Within PBE+D3(BJ), 4H-SnS₂ is found to have a bulk modulus of 35 GPa. Experiment gives SnS2 (P-3m1) a bulk modulus of 27.9 GPa.

rock-salt LiBr (space group Fm3̄m, no. 225) was studied in PBEsol, where its bulk modulus equals 29 GPa. As measured, it has a bulk modulus of 24.3 GPa (piston volume).

Within PBE, InS (space group Fm-3m) is found to have a bulk modulus of 57 GPa.

ordered Sc₀.₅Ga₀.₅N (space group P3m1, no. 156) (on the lattice of InGaN2) was studied in LDA, where its bulk modulus equals 141 GPa.

Ti2TaC2N (space group I4mm) was studied in PET-OMat-S (machine-learned potential), where its bulk modulus equals 270 GPa.

Within SevenNet-0 (machine-learned potential), hexagonal WSi₂ (space group P6₂22, no. 180) is found to have a bulk modulus of 217 GPa. Experiment gives WSi2 (I4/mmm) a bulk modulus of 222 GPa.

LiAgFeTe₂ (space group C2/m, no. 12) was studied in PET-OMat-S (machine-learned potential) (remark: not the ground state), where its bulk modulus equals 36 GPa.

ordered HgS₀.₅Te₀.₅ (space group R3m, no. 160) was studied in Stillinger-Weber (force field), where its bulk modulus equals 51 GPa.

Within PBE, fluorite-type CrH₂ (remark: not the ground state) is found to have a bulk modulus of 168 GPa.

phenacite-type Ge₃N₄ was studied in PBEsol, where its bulk modulus equals 188 GPa. Experimentally, it has a bulk modulus of 218 GPa (β).

Within MACE-MPA-0 (machine-learned potential), Ni2AuPb (space group Fm-3m) is found to have a bulk modulus of 118 GPa.

cubic WO₃ was studied in PET-MAD-S 1.6 (machine-learned potential), where its bulk modulus equals 221 GPa. Measurements on WO3 (P21/c) find a bulk modulus of 27 GPa.

B2 AuZn (space group Pm3̄m, no. 221) was studied in PBE, where its bulk modulus equals 125 GPa. When it is measured, the bulk modulus is 138.4 GPa (single crystal, from measured elastic constants).

Within PBE, Y₂InN₃ (space group Immm, no. 71) is found to have a bulk modulus of 155 GPa.

Within PBEsol, Lu₄Bi₃P (space group Pm3̄m, no. 221) (on the lattice of Lu4Sb3P) is found to have a bulk modulus of 85 GPa.

Within PET-OMat-S (machine-learned potential), CoAuSn8 (space group C222) is found to have a bulk modulus of 51 GPa.